Computed values

1. ordered Rb0.5K0.5LiSe in P4mm, +3% biaxial (110) strain at constant perpendicular cell length: hybrid DFT (HSE06) computed Eg (direct) 3.116 eV
2. Ti4IrAg in P4/mmm: hybrid DFT (HSE06) C33 178.6 GPa, C44 100.4 GPa, Poisson's ratio (Voigt–Reuss–Hill average) 0.263, vL (polycrystal) 5.592 km/s, polycrystalline transverse sound velocity 3.169 km/s, Debye temperature from elastic constants 414.1 K
3. GeMgO6Sc2 in P-3m1, +1.6% (0001) biaxial strain: rigid-ion Morse (force field) mean atomic volume 12.2 Å3/atom
4. In7PSb6 in I-4m2: rev-vdW-DF2 (remark: doubtful: it includes the strain energy of another functional's geometry) formation energy per atom -0.06 eV/atom
5. PtPd2 in Cmcm: r2SCAN+SOC density of electronic states g(E) within roughly 0.2 eV on either side of the Fermi level 1.690 states/eV per atom
6. rhombohedral bismuth, +1.6% biaxial (11-20) strain at constant perpendicular cell length: hybrid DFT (HSE06) (remark: without LO-TO splitting) ω_max(Γ) 116 cm-1; vs lab value: unstrained Bi (rhombohedral (A7), R-3m): highest zone-centre phonon 98 cm⁻¹ (Raman)
7. HfSe in P4/nmm: HSE06+D3(BJ) density of electronic states g(E) within roughly 0.4 eV on either side of the Fermi level 0.287 states/eV per atom
8. TiSi4C5 in I-4m2: PET-MAD-S 1.6+D3(BJ) (machine-learned potential) C44 123.3 GPa, Poisson's ratio (Voigt–Reuss–Hill average) 0.253, vL (polycrystal) 10.37 km/s, polycrystalline transverse sound velocity 5.969 km/s, Debye temperature from elastic constants 893.9 K
9. CrFe2MnZr2 in C2/m: DFT (PBEsol) B0 179 GPa
10. Al3N6Sc2Y in P-3m1: DFT (r2SCAN) lattice constant a 3.077 Å, c-axis length 15.13 Å, density 4.604 g cm⁻³, mean nearest-neighbour distance 2.160 Å
11. Al2GaHf in I4/mmm: PET-OMat-S (machine-learned potential) (remark: without LO-TO splitting) ω_max(Γ) 305 cm-1
12. Zr2PdNi3In2 in P-4m2: DFT (PBEsol) formation energy per atom -0.51 eV/atom
13. ordered Al0.5In0.5O in I4mm, -2% uniaxial deformation along [110]: hybrid DFT (HSE06) computed Eg (direct) 3.700 eV
14. ordered Cd0.5Hg0.5InF5 in P-1, keeping the ZnHgIn2F10 lattice: DFT (r2SCAN) (remark: without LO-TO splitting) ω_max(Γ) 573 cm-1
15. KRbMg3GeP4 in P2, -2.4% uniaxial strain along [001]: DFT-LDA computed Eg (direct) 1.158 eV
16. Cd2MgS2Se in I-4m2, keeping the MgZn2S2Se lattice: DFT (PBEsol) electron band mass 0.17 mₑ